Calculated properties

the gas-phase ion-pair formation e⁻ + SnH2Et2 → SnH2Et⁻ + C2H5⁺ + e⁻
functional: PBE0-D3(BJ)//ωB97X-D3(BJ)
remark: not checked against measurements
reaction threshold energy from thermochemistry at 0 K: 9.10 eV

single Mo adatom on Cu(111) with Sb in a quarter of its top layer
functional: r2SCAN+rVV10
remark: functionals disagree on its spin; the added element's arrangement is assumed
shortest distance to an Cu atom at the transition state of the lowest-barrier hop: 2.46 angstrom
height above the topmost atom of the clean surface at the saddle point of the lowest-barrier hop: 1.46 angstrom
Bader partial charge at the lowest-barrier hop's transition state: 0.48 e
magnitude of the adatom's Hirshfeld spin moment at the transition state of the lowest-barrier hop: 3.80 μB

gaseous GeH(NH2)3, name: triaminogermane
functional: ωB97M-V without VV10//ωB97X-D3(BJ)
μ: 1.00 D

monoclinic InGaZnO4 (P2/m, No. 10), substitutional iridium on the gallium site (Ir_Ga), Ga and Zn ordered in rows, charge +2, atom: O with 1 Ir at 1.84 Å, 2 Zn at 2.08 to 2.09 Å and 1 Ga at 2.39 Å, 1.8 Å from the defect
functional: HSE06 ΔSCF on r2SCAN geometries
remark: such values missed their lab check
O 1s core-level shift relative to the same site in the perfect crystal: 2.15 eV
ΔEB(O 1s) relative to the perfect-crystal O site average: 2.21 eV

pair of neutral N and Hf atoms in vacuum, lowest electronic state found, relative to the separated-atom limit
functional: scalar-relativistic MP2
remark: not checked against measurements; lacks spin-orbit coupling, which matters here; less sure, as one determinant describes the pair poorly
interaction potential at an internuclear distance of 0.8 Å: 129.6 eV

Al(111) with 8.2 H per nm² on its terrace, etch step *AlH + *H → AlH2(g) (the Al is an adatom, and takes H from the terrace), 1.10 nm² cell
functional: transition-state theory on rev-vdW-DF2//r2SCAN+rVV10
remark: not checked against measurements; the products lie above the transition state
log10 of the barrier-crossing rate constant in s⁻¹ at 25 °C: 10.5
log10 of the barrier-crossing rate constant in s⁻¹ at 250 °C: 11.8

Ga-Zn-O in the amorphous phase (Ga:Zn at. ratio 5:1), Ga atom (neighbours O at 1.88, 1.89, 1.92, 2.02 and 2.30 Å; H at 1.90 Å; nearest metal Zn at 2.84 Å; 1.9 Å from the defect) at an O vacancy holding one H (charge 0; as H on metal; the missing O was bonded to 3 Ga; nearest metals Ga at 1.8 Å, Ga at 2.0 Å, Ga at 2.1 Å, Ga at 3.2 Å and Ga at 3.4 Å)
functional: LAK on r2SCAN geometries
remark: not checked against measurements; a learned potential made the glass; it may ionize in a larger cell; the isotropic part lacks core polarization; this form is never the stable one in HSE06
isotropic hyperfine parameter for ⁶⁹Ga: 96.0 MHz
⁶⁹Ga principal HFCC (smallest in magnitude): 90.0 MHz
⁶⁹Ga hyperfine principal value (intermediate in magnitude): 91.0 MHz
largest-magnitude principal component of the gallium-69 hyperfine interaction: 106 MHz

monoclinic (P21/c) HfO2 with Sc on 12.5% of cation sites and F on 6.25% of anion sites, zero stress, one Hf28Sc4O60F4 special quasirandom structure (SQS)
functional: hybrid DFT (HSE06)
remark: not checked against measurements
⟨ε∞⟩: 4.14

sinoite (Si2N2O), vacancy-oxygen pair (V_Si–O_N), charge 0, spin 1/2, about C1 symmetry, nucleus: O with 2 Si at 1.62 to 1.64 Å, 3.56 Å from the atom with the most spin
functional: hybrid DFT (HSE06)
¹⁷O HFC principal value Aii (lowest in magnitude): -14.9 MHz
¹⁷O principal hyperfine coupling constant (middle by magnitude): -14.9 MHz
¹⁷O A-tensor eigenvalue of largest magnitude: -22.9 MHz
core spin-polarisation contribution to A_iso(¹⁷O): 1.68 MHz

short-circuited capacitor of tetragonal P4mm KNbO3(001) with Co-terminated CoAl(001) electrodes, 17 cation-containing layers, NbO2 facing the electrodes, CoAl of CsCl type strained into registry with the film, atomically abrupt, monodomain
functional: r2SCAN+rVV10
remark: not checked against measurements; sensitive to the k-mesh; carriers spilled into the film in r2SCAN+rVV10, so barriers and fields reflect a pinned band edge, not the interface
out-of-plane electric field Ez inside the film (negative if antiparallel to P): -2.6 MV/cm

amorphous SiO2 with one added Sr atom, cell average, taking the minimum-energy configuration from each cell
functional: PBEsol on r2SCAN geometries
remark: not checked against measurements; a learned potential made the glass
(2+/0) CTL above the VBM: 3.65 eV

gas-phase reaction MoI3 + NH3 → MoI2(NH2) + HI
functional: PBE0-D3(BJ)
remark: not checked against measurements
molar enthalpy of reaction, Δ_rH_m, at 298 K: 53.3 kJ mol⁻¹
ΔS_rxn at 298 K and 1 bar: 9 J/(mol K)

Nb
functional: rev-vdW-DF2
remark: has imaginary modes
mean atomic volume: 17.8 A^3/atom
expt.: volume 17.98 Å³/atom (diffraction)

clean NiAl(110) slab, C atom (bonded to H and 2 O, and to Ni of the surface) of intact adsorbed HCOOH, adsorption density 1.08 nm⁻²
functional: RPBE ΔSCF on r2SCAN+rVV10 geometries
remark: its lab check passed, but had no case like this
carbon 1s electron binding energy below the Fermi level after calibration against a single experimental peak: 286.11 eV

Ca-doped tetragonal (P42/nmc) Hf0.5Zr0.5O2 with Ca on 3.12% of cation sites and compensating vacancies on 1.56% of O sites, on a (001) polar-phase template at -2% epitaxial strain, in its own energetically favored orientation, one Zr16Hf15CaO63 quasirandom configuration
functional: HSE06 on r2SCAN+rVV10 geometries
remark: not checked against measurements
theoretical VBM–CBM gap (counting any defect levels): 5.56 eV

diamond-cubic Ge (Fd-3m), interstitial C, charge +1, 1 unpaired electron, no free-carrier scattering, 1e20 defects/cm³
functional: r2SCAN + T-matrix and Boltzmann transport
remark: this method missed its lab check on dopants that give free carriers; leaves out scattering by the defect's spin or reorientation; rough, as its electronic state depends on the k-points
lattice thermal conductivity at 300 K with a boundary scattering length of 20 nm: 6.73 W/mK
lattice thermal conductivity at 300 K with a boundary scattering length of 100 nm: 12.4 W/mK
lattice thermal conductivity at 300 K with a boundary scattering length of 1000 nm: 19.6 W/mK

amorphous sp²-bonded BN, one H2 molecule, at one cell's lowest site, centred 2.85 Å from the nearest atom of the undisturbed glass, closest contact H to B 2.69 Å, at rest
functional: r2SCAN+rVV10
remark: the glass is a bond-switching model; for the intact gas, which may also react with the glass
Bader charge q_mol of the molecule: -0.01 e
molecular bond distance d_mol: 0.749 angstrom
displacement of the most displaced atom of the amorphous host: 0.03 angstrom
ΔE_strain of the amorphous host: 0.00 eV

oxygen at the coincidence-lattice interface between Ru(0001) and the Ta-terminated (0001) face of WC-type TaN, 1 solute per 1.01 nm², 16:13 surface unit cell match, twist angle 13.9°, TaN strain 2.2% and 2.2%
functional: RPBE
remark: not checked against measurements; an idealized interface, with no sites tried inside the TaN
E_seg at the most stable segregation site, relative to an interstitial site in bulk Ru (negative if bound): -3.61 eV

pristine W(110), reaction HfCl4 → HfCl3* + Cl* at a full inhibitor layer of 1,2-ethanedithiol (bound by ethanedithiol → C2H4* + 2 S* + H2; 2.0 per nm²), surface cell area 1.48 nm²
functional: rev-vdW-DF2//r2SCAN+rVV10
remark: not checked against measurements; the inhibitors move aside, over an unknown barrier
ΔEr for forming the adsorbed products from the non-interacting reactants: -0.88 eV

gas-phase reaction chd → cyclo[CH2CHCHCHCHCH] + H, chd: 1,3-cyclohexadiene
functional: ωB97M(2)//PBE0-D3(BJ)
298 K enthalpy of reaction: 316.6 kJ mol⁻¹

Si, oxygen-vacancy pair (O_i–V_Si), charge +1, spin 1/2, about C2v symmetry, nucleus: Si with 4 Si at 2.35 Å, 3.86 Å from the atom with the most spin, mean of 2 alike
functional: r2SCAN on HSE06 geometries
local spin population from Voronoi analysis: 0.002 electrons

single Ru atom adsorbed at a close-packed step of Ta(110)
functional: transition-state theory on RPBE with PBEsol's prefactor
remark: the same calculation in r2SCAN+rVV10 missed its lab check on barriers
single-path rate of terrace migration by hopping at 25 °C: 83 s⁻¹
single-path rate of terrace migration by hopping at 100 °C: 9600 s⁻¹
single-path rate of terrace migration by hopping at 250 °C: 2.2e+06 s⁻¹
single-path rate of terrace migration by hopping at 400 °C: 4.4e+07 s⁻¹

gaseous PtOCl⁺, triplet, cation of: chlorooxoplatinum
functional: ωB97X-D3(BJ)
Hirshfeld partial charge on platinum: 0.89 e
Hirshfeld partial charge on oxygen: 0.02 e
Hirshfeld partial charge on chlorine: 0.09 e
Hirshfeld spin population on the Pt atom: 0.91
Hirshfeld spin population on the O atom: 1.03
Hirshfeld spin population on the Cl atom: 0.06

gas-phase dissociative ionization e⁻ + Ca(allyl)2 → Ca(allyl) + allyl⁺ + 2 e⁻
functional: CCSD(T)//ωB97X-D3(BJ)
remark: not checked against measurements
reaction threshold energy from thermochemistry at 0 K: 10.66 eV